r2SCAN gives MoMnP (space group Pnma) an average volume per atom of 13 Å3/atom.
r2SCAN+rVV10 gives Mg3Ag2K2Br10 (space group No. 12) an average volume per atom of 26 Å3/atom.
r2SCAN predicts that InCl (space group Cm) has an average volume per atom of 30 Å3/atom. In the lab, InCl (P213) shows a volume of 29.56 Å³/atom (diffraction).
r2SCAN gives Th2ZnN2 (space group No. 139) an average volume per atom of 21 Å3/atom.
r2SCAN gives NO6Cl (space group No. 15) an average volume per atom of 13 Å3/atom.
PBE gives Th2KSi6 (space group No. 164) an average volume per atom of 23 Å3/atom.
PBEsol predicts that SnInPt2 (space group No. 187) has an average volume per atom of 20 Å3/atom.
r2SCAN gives ScGeSbO6 (space group No. 163) an average volume per atom of 11 Å3/atom.
r2SCAN predicts that Mg2Pt2SnSi (space group I-42d) has an average volume per atom of 19 Å3/atom.
r2SCAN predicts that LuErCl6 (space group No. 148) has an average volume per atom of 27 Å3/atom.
r2SCAN gives Nb4TiSi3 (space group No. 140) an average volume per atom of 16 Å3/atom.
r2SCAN gives NiK2F6 (space group No. 225) an average volume per atom of 14 Å3/atom.
r2SCAN gives Cu7Ba2Se6 (space group No. 38) an average volume per atom of 21 Å3/atom.
r2SCAN+rVV10 gives RhAgRb2Cl6 (space group No. 164) an average volume per atom of 27 Å3/atom.
r2SCAN predicts that IrLaSi3 (space group No. 107) has an average volume per atom of 18 Å3/atom. Experiment gives it a volume of 17.99 Å³/atom (diffraction).
r2SCAN+rVV10 gives RaSeS (space group C2/m) an average volume per atom of 32 Å3/atom.
r2SCAN gives AlZnLiF6 (space group No. 3) an average volume per atom of 10 Å3/atom.
r2SCAN gives FeSi2 (space group P4/mmm) an average volume per atom of 12 Å3/atom. When it is measured, the volume is 12.47 Å³/atom (diffraction).
r2SCAN predicts that TiSr2GeO6 (space group No. 225) has an average volume per atom of 11 Å3/atom.
r2SCAN predicts that AlNaK4O4 (space group No. 50) has an average volume per atom of 17 Å3/atom.
r2SCAN+rVV10 gives Cu3I2Cl (space group No. 58) an average volume per atom of 23 Å3/atom.
r2SCAN predicts that Na2Si2O5 (space group P21/c) has an average volume per atom of 13 Å3/atom. In experiments on it, the volume is 12.80 Å³/atom (diffraction).
r2SCAN predicts that Mo2ZnO7 (space group No. 4) has an average volume per atom of 17 Å3/atom.
BEEF-vdW gives Cu2YCsP2 (space group No. 164) an average volume per atom of 22 Å3/atom.
r2SCAN gives Ti3N4 (space group P63/m) an average volume per atom of 12 Å3/atom.
PBE predicts that Cu4Pd (space group No. 84) has an average volume per atom of 13 Å3/atom. In experiments on Cu4Pd (P42/m), the volume is 12.44 Å³/atom (diffraction).
r2SCAN predicts that PbCuTm (space group No. 216) has an average volume per atom of 22 Å3/atom.
r2SCANh predicts that SnCuIrZr (space group No. 216) has an average volume per atom of 17 Å3/atom.
r2SCAN predicts that ErOs2 (space group Fd-3m) has an average volume per atom of 18 Å3/atom.
r2SCAN gives Rh2NdAs2 (space group No. 129) an average volume per atom of 18 Å3/atom.
r2SCAN+rVV10 gives orthorhombic ZrCaO3 an average volume per atom of 13 Å3/atom. In experiments on it, the volume is 12.87 Å³/atom (diffraction).
r2SCAN predicts that RaO (space group P63/mmc) has an average volume per atom of 23 Å3/atom.